Computed values

L12 Pd3Au
functional: PET-OMat-S (machine-learned potential)
energy of formation: -0.1 eV/atom

Cd2HgZn2SeS4 (space group Cm, #8)
functional: DFT-PBEsol
energy of formation: -0.6 eV/atom

In2Ga5P7 (space group Imm2, #44)
functional: DFT (LDA)
remark: doubtful: it includes the strain energy of another functional's geometry
energy of formation: -0.3 eV/atom

stishovite (SiO2) (space group P42/mnm)
functional: SevenNet-l3i5 (machine-learned potential)
energy of formation: -2.6 eV/atom
measured: formation enthalpy -874.4 kJ/mol (stishovite, 298 K)

PtCuAl3 (space group P3m1, #156)
functional: DFT-PBE
energy of formation: -0.6 eV/atom

Ta3Nb2Si3C2 (space group Imm2, #44)
functional: PET-MAD-S 1.6 (machine-learned potential)
energy of formation: -0.3 eV/atom

MgCd2ZnHg2O6 (space group Cm, #8)
functional: SevenNet-l3i5 (machine-learned potential)
energy of formation: -1.0 eV/atom

Al3BN4, two-dimensional (2D) nanosheet
functional: DFT-PBEsol
remark: doubtful
energy of formation: -0.8 eV/atom

Y7ScIn4N12 (space group I4/mmm)
functional: DFT (r2SCAN)
energy of formation: -1.3 eV/atom

Sr4HfTiZr2O12 (space group P4/m)
functional: DFT (LDA)
remark: doubtful: it includes the strain energy of another functional's geometry
energy of formation: -3.6 eV/atom

ferroelectric orthorhombic ZrO2
functional: r2SCAN+D3(BJ)-ATM
energy of formation: -3.8 eV/atom
measured: ZrO2 (phase not stated): formation enthalpy -1096.7 kJ/mol

LiNbS3 (space group R3c, #161)
functional: DFT-PBE
energy of formation: -0.9 eV/atom

AlGa5Se6, two-dimensional (2D) nanosheet
functional: PBE+D3
remark: doubtful: it includes the strain energy of another functional's geometry
energy of formation: -0.6 eV/atom

Si5CGe4 (space group Imm2, #44)
functional: DFT (LDA)
remark: doubtful: it includes the strain energy of another functional's geometry
energy of formation: 0.1 eV/atom

matlockite-type BiOBr
functional: DFT (r2SCAN)
remark: doubtful: it includes the strain energy of another functional's geometry
energy of formation: -1.3 eV/atom
measured: formation enthalpy -297 kJ/mol

PbBr2 (space group P42/mnm, #136)
functional: PET-OMAD-S (machine-learned potential)
energy of formation: -1.0 eV/atom
measured: PbBr2 (Pnma): formation enthalpy -278.7 kJ/mol (standard enthalpy quoted from a thermochemical table)

CdZnS2 (space group P3m1)
functional: DFT-PBEsol
energy of formation: -0.7 eV/atom

WMoS2Se2 (space group Pm, #6), two-dimensional (2D) nanosheet, 1 layer
functional: PET-OMAD-S+D3(BJ) (machine-learned potential)
energy of formation: -0.7 eV/atom

V3Cr3Si2 (space group R32)
functional: DFT-PBEsol
energy of formation: -0.5 eV/atom

ordered WTe1.5S0.5 (space group Cm, #8), two-dimensional (2D) nanosheet, 1 layer
functional: rev-vdW-DF2
energy of formation: -0.2 eV/atom

Pb2PF (space group R-3m)
functional: DFT-PBE
energy of formation: -0.8 eV/atom

TiS2 (space group P-3m1, #164), two-dimensional (2D) nanosheet, 1 layer
functional: PBE+D3(BJ)
energy of formation: -1.3 eV/atom

ordered InSe0.5S0.5 (space group R3m, #160)
functional: PBE+D3
remark: doubtful: it includes the strain energy of another functional's geometry
energy of formation: -0.6 eV/atom

Ti2ZrNbGe2Si6 (space group C222, #21)
functional: PET-MAD-S 1.6 (machine-learned potential)
energy of formation: -0.5 eV/atom

TaNbO5 (space group P1, #1)
functional: DFT-PBE
remark: doubtful: it includes the strain energy of another functional's geometry
energy of formation: -2.7 eV/atom

Mg2Zn3Cd3O8 (space group Pm, #6)
functional: WC
energy of formation: -1.6 eV/atom

ordered Sn0.125Si0.875C (space group Pm, #6)
functional: MACE-MPA-0 (machine-learned potential)
energy of formation: -0.1 eV/atom

GaCl3 (space group C2/m, #12)
functional: DFT (LDA)
energy of formation: -1.4 eV/atom
measured: GaCl3 (phase not stated): formation enthalpy -125.4 kcal/mol (298 K)

B2CSe (space group R3m, #160)
functional: DFT-PBE
remark: doubtful: it includes the strain energy of another functional's geometry
energy of formation: 0.2 eV/atom

CoCuAl3 (space group P3m1)
functional: DFT-PBEsol
energy of formation: -0.4 eV/atom

KAlF4 (space group P4/mbm)
functional: DFT-PBEsol
energy of formation: -3.4 eV/atom

Cd8S4Se3Te (space group Pm, #6)
functional: r2SCAN+D4
energy of formation: -0.8 eV/atom